{"compound": "LuBi3O6", "space_group": "No. 148", "method": "r²SCAN", "formation enthalpy [eV atom⁻¹]": -1.86}
{"compound": "Ag2CdSiSe3S", "space_group": "No. 8", "method": "HSE", "computed band gap Eg [eV]": 1.47}
{"compound": "ZnAsP", "space_group": "I212121", "system": "(010) surface", "method": "r²SCAN", "specific surface energy [J/m^2]": 0.64}
{"compound": "C7H4OClF", "space_group": "P21/c", "method": "HSE06+D3", "formation enthalpy [eV atom⁻¹]": -0.31}
{"compound": "Li3FeSi2O7", "space_group": "P21", "system": "(10-2) surface", "method": "r²SCAN", "specific surface energy [J/m^2]": 0.78}
{"compound": "MnSiB", "space_group": "P21/m", "system": "(100) surface", "method": "r²SCAN", "specific surface energy [J/m^2]": 2.01}
{"compound": "CsN2(100) surface", "space_group": "No. 71", "method": "r²SCAN", "specific surface energy [J/m^2]": 0.18}
{"compound": "quadruple perovskite NdCu3Fe4O12", "method": "r2SCAN+U+rVV10", "atomic volume [A^3/atom]": 10.1, "expt.": "volume = 9.92 Å³/atom (300 K, diffraction)"}
{"compound": "Fe3Al2Ge", "space_group": "No. 164", "method": "r²SCAN", "density [g/cm³]": 6.67, "energy above the convex hull of competing phases [meV per atom]": 132, "cohesion energy [eV atom⁻¹]": 4.24, "electronic DOS g(EF) [per eV per atom]": 0.67}
{"compound": "wolframite-type MgWO4", "space_group": "P2/c", "method": "r2SCAN+rVV10", "density [g/cm³]": 6.96, "energy above the convex hull of competing phases [meV per atom]": -110, "cohesion energy [eV atom⁻¹]": 6.30, "expt.": "density = 6.8 g/cm³ (monoclinic)"}
{"compound": "Sr2H3I", "space_group": "No. 164", "method": "diffusion Monte Carlo on cohesion (with LDA's fixed nodes, against r2SCAN)", "change in cohesive energy on going from DFT to diffusion QMC [eV atom⁻¹]": 0.03}
{"compound": "Si2Se", "space_group": "No. 63", "method": "r2SCAN+rVV10", "computed band gap Eg [eV]": 0.00}